DFT results

tetragonal NNbO2Sr [I4cm, tetragonal] by HISS -> atomic volume 13.2 A^3/atom
cubic NbSi [P2_13, cubic] by DFT (r2SCAN) -> atomic volume 16.0 A^3/atom
CaTa2O6 [C2/m] by DFT (r2SCAN) -> atomic volume 13.7 A^3/atom [expt.: CaTa2O6 (Pnma): volume = 12.41 Å³/atom (diffraction)]
trigonal Co2NiSi6 [P-3m1, trigonal] by AM05 -> atomic volume 12.6 A^3/atom
trigonal O6SnSrW [P312, trigonal] by MACE-MPA-0 (machine-learned potential) -> atomic volume 15.2 A^3/atom
NbIr2Cu [P4/mmm] by HISS -> atomic volume 14.1 A^3/atom
Li3Ga [Fm-3m] by rMS-RPBEl -> atomic volume 16.6 A^3/atom
orthorhombic Al3GaP3Sb [Pmm2, orthorhombic] by DFT (PBEsol) -> atomic volume 22.3 A^3/atom
tetragonal N3Ti2Zr [I4/mmm, tetragonal] by DFT-LDA -> atomic volume 10.1 A^3/atom
hexagonal CGaW2 [P6_3/mmc, hexagonal] by HSE12 -> atomic volume 13.1 A^3/atom
InGa2AlSb4 [R3m] by rVV10 -> atomic volume 32.2 A^3/atom
Te2O2I7Br [P1] by r2SCAN+rVV10 -> atomic volume 37.5 A^3/atom
trigonal Au9Nb2Ti [P-3m1, trigonal] by MACE-MPA-0 (machine-learned potential) -> atomic volume 18.2 A^3/atom
triclinic Sb2SeSi2Te5 [P1, triclinic] by optPBE-vdW -> atomic volume 33.1 A^3/atom
La3YLu2Sb3Bi3 [Cm] by hybrid DFT (HSE06) -> atomic volume 32.5 A^3/atom
trigonal SSeSn2Te2 [P3m1, trigonal] by optB88-vdW -> atomic volume 29.4 A^3/atom
monoclinic CaS5Ti2 [C2, monoclinic] by DFT (r2SCAN) -> atomic volume 21.6 A^3/atom
monoclinic BiLaNa2Se4 [P2/m, monoclinic] by DFT (PBEsol) -> atomic volume 27.0 A^3/atom
Zn4S3Te [I-42m] by MACE-MPA-0+D3(BJ) (machine-learned potential) -> atomic volume 21.5 A^3/atom
hexagonal GeOsZr [P-62m, hexagonal] by BEEF-vdW -> atomic volume 16.9 A^3/atom
trigonal Ge3SeTe2 [P3m1, trigonal] by DFT (PBEsol) -> atomic volume 24.7 A^3/atom
triclinic NO2 [P-1, triclinic], 4 GPa by rVV10 -> atomic volume 10.9 A^3/atom [expt.: NO2 (P21/c) at ambient pressure: volume = 13.54 Å³/atom (228 K, diffraction)]
monoclinic Ge4MoTi [C2/m, monoclinic] by DFT (PBEsol) -> atomic volume 15.2 A^3/atom
tetragonal AgCaGa3 [I-4m2, tetragonal] by WC -> atomic volume 19.8 A^3/atom